First-principles data

Within DFT (r2SCAN), L12 Ni₃Mn (Pm3̄m) is found to have a largest site-resolved magnetic moment of 3.54 Bohr magnetons, a spontaneous magnetization of 1.45 T, an abs(P(EF)) of 30 % and an energetic preference for ferromagnetism over the lowest-lying alternative ordering of 97 meV per magnetic atom. As measured, it has an ordered moment of 3.5 μB (for Mn, neutron diffraction) and a saturation magnetisation of 1.09 T (0 K, atomically ordered, absolute saturation).
Within r2SCAN+U, nickel thorium oxide (Ni₁₈ThO₂₀) (P4/nmm) is found to have a largest site-resolved magnetic moment of 1.66 Bohr magnetons, a spontaneous magnetization of 0.00 T and an energetic preference for ferromagnetism over the lowest-lying alternative ordering of -107 meV per magnetic atom.
Within DFT (r2SCAN), Fe10Si6B (P-31m) is found to have a largest site-resolved magnetic moment of 1.96 Bohr magnetons, a spontaneous magnetization of 1.09 T, an abs(P(EF)) of 39 % and an energetic preference for ferromagnetism over the lowest-lying alternative ordering of 62 meV per magnetic atom.
magnesium chromium nitride (Mg₂CrN₃) (P1̄) was studied in DFT (r2SCAN), where its largest site-resolved magnetic moment equals 1.08 Bohr magnetons, its spontaneous magnetization equals 0.20 T, its abs(P(EF)) equals 100 % and its energetic preference for ferromagnetism over the lowest-lying alternative ordering equals 69 meV per magnetic atom.
Within DFT (r2SCAN), Ho6Ni13Ga3 (Cmcm) (remark: 4f moments left out; the magnetic order is undecided) is found to have a largest site-resolved magnetic moment of 0.33 Bohr magnetons, a spontaneous magnetization of 0.02 T, an abs(P(EF)) of 3 % and an energetic preference for ferromagnetism over the lowest-lying alternative ordering of 0.0 meV per magnetic atom.
BiFeO₄ (P2/c) was studied in r2SCAN+U, where its largest site-resolved magnetic moment equals 3.75 Bohr magnetons, its spontaneous magnetization equals 0.00 T and its energetic preference for ferromagnetism over the lowest-lying alternative ordering equals -62.2 meV per magnetic atom.
intermetallic Fe₈Ga (I4/mmm) was studied in DFT (r2SCAN), where its largest site-resolved magnetic moment equals 2.78 Bohr magnetons, its spontaneous magnetization equals 2.26 T, its abs(P(EF)) equals 40 % and its energetic preference for ferromagnetism over the lowest-lying alternative ordering equals 218 meV per magnetic atom.
Within r2SCAN+rVV10, EuIn23As8Se23Br (Cm) (remark: the magnetic order is undecided) is found to have a largest site-resolved magnetic moment of 6.80 Bohr magnetons, a spontaneous magnetization of 0.05 T and an energetic preference for ferromagnetism over the lowest-lying alternative ordering of 0.0 meV per magnetic atom.
Within r2SCAN+U+rVV10, CaCuMg14O16 (Pmmm) is found to have a largest site-resolved magnetic moment of 0.68 Bohr magnetons, a spontaneous magnetization of 0.00 T and an energetic preference for ferromagnetism over the lowest-lying alternative ordering of -20 meV per magnetic atom.
Within DFT (r2SCAN), intermetallic Fe₈AuAl (P4/mmm) (remark: the magnetic order is undecided) is found to have a largest site-resolved magnetic moment of 3.05 Bohr magnetons, a spontaneous magnetization of 1.96 T, an abs(P(EF)) of 45 % and an energetic preference for ferromagnetism over the lowest-lying alternative ordering of 0.0 meV per magnetic atom.
Within r2SCANh, silver lead zinc oxide (Ag₃PbZn₂O₆) (C2/m) is found to have a largest site-resolved magnetic moment of 0.15 Bohr magnetons and a spontaneous magnetization of 0.07 T.
Within DFT (r2SCAN), CaGdSc4O8 (Pmn21) is found to have a largest site-resolved magnetic moment of 6.89 Bohr magnetons, a spontaneous magnetization of 0.00 T, an abs(P(EF)) of 0.00 % and an energetic preference for ferromagnetism over the lowest-lying alternative ordering of -7 meV per magnetic atom.
Within r2SCAN+U, Ni2MoO6 (Pbcn) is found to have a largest site-resolved magnetic moment of 1.78 Bohr magnetons, a spontaneous magnetization of 0.00 T and an energetic preference for ferromagnetism over the lowest-lying alternative ordering of -9 meV per magnetic atom.
Al₇NiAg₇SiTe₁₆ (P2) was studied in HSEsol, where its largest site-resolved magnetic moment equals 0.92 Bohr magnetons and its spontaneous magnetization equals 0.01 T.
Within r2SCAN+rVV10, Hg₃₀GdNaSe₈S₂₄ (Cm) (remark: the magnetic order is undecided) is found to have a largest site-resolved magnetic moment of 6.96 Bohr magnetons, a spontaneous magnetization of 0.05 T and an energetic preference for ferromagnetism over the lowest-lying alternative ordering of 0.0 meV per magnetic atom.
Within DFT (r2SCAN), titanium germanide (Ti₂Ge) (I4/mmm) is found to have a largest site-resolved magnetic moment of 0.59 Bohr magnetons, a spontaneous magnetization of 0.00 T, an abs(P(EF)) of 0.00 % and an energetic preference for ferromagnetism over the lowest-lying alternative ordering of -10 meV per magnetic atom.
Within r2SCAN+U, trirutile-type NiSb₂O₆ is found to have a largest site-resolved magnetic moment of 1.71 Bohr magnetons, a spontaneous magnetization of 0.00 T and an energetic preference for ferromagnetism over the lowest-lying alternative ordering of -6 meV per magnetic atom. In the lab, it shows an ordered moment of 1.6 μB (for Ni, 1.5 K, neutron powder diffraction).
Within DFT (r2SCAN), Ca2NiCoN2 (P42/mnm) is found to have a largest site-resolved magnetic moment of 1.20 Bohr magnetons, a spontaneous magnetization of 0.13 T, an abs(P(EF)) of 99 % and an energetic preference for ferromagnetism over the lowest-lying alternative ordering of 18 meV per magnetic atom.
manganese titanium oxide (MnTi₂₃O₄₈) (Cm) was studied in r2SCAN+U (remark: the magnetic order is undecided), where its largest site-resolved magnetic moment equals 2.55 Bohr magnetons, its spontaneous magnetization equals 0.04 T and its energetic preference for ferromagnetism over the lowest-lying alternative ordering equals 0.0 meV per magnetic atom.
Within r2SCAN+D4, niobium telluride (NbTe₂) (R3̄c) is found to have a largest site-resolved magnetic moment of 0.47 Bohr magnetons, a spontaneous magnetization of 0.00 T, an abs(P(EF)) of 0.00 % and an energetic preference for ferromagnetism over the lowest-lying alternative ordering of -14 meV per magnetic atom.
Within r2SCAN+U+rVV10, PdCuSi₂O₆ (Pmma) is found to have a largest site-resolved magnetic moment of 0.74 Bohr magnetons, a spontaneous magnetization of 0.00 T and an energetic preference for ferromagnetism over the lowest-lying alternative ordering of -1 meV per magnetic atom.
Within DFT (r2SCAN), intermetallic Zr₄Mn₃Fe₃Co₂ (P6̄m2) is found to have a largest site-resolved magnetic moment of 3.15 Bohr magnetons, a spontaneous magnetization of 0.97 T, an abs(P(EF)) of 20 % and an energetic preference for ferromagnetism over the lowest-lying alternative ordering of 29.7 meV per magnetic atom.
yttrium iron oxide (YFeO₃) (P6₃cm) was studied in r2SCAN+U (remark: the magnetic order is undecided), where its largest site-resolved magnetic moment equals 3.86 Bohr magnetons, its spontaneous magnetization equals 0.00 T and its energetic preference for ferromagnetism over the lowest-lying alternative ordering equals -133 meV per magnetic atom. Experiment gives YFeO3 (orthoferrite, Pnma) a saturation magnetisation of 0.0105 T (single crystal).
nickel aluminum oxide (Ni₆Al₂O₉) (P3̄1m) was studied in hybrid DFT (HSE06), where its largest site-resolved magnetic moment equals 1.67 Bohr magnetons, its spontaneous magnetization equals 0.00 T and its energetic preference for ferromagnetism over the lowest-lying alternative ordering equals -58 meV per magnetic atom.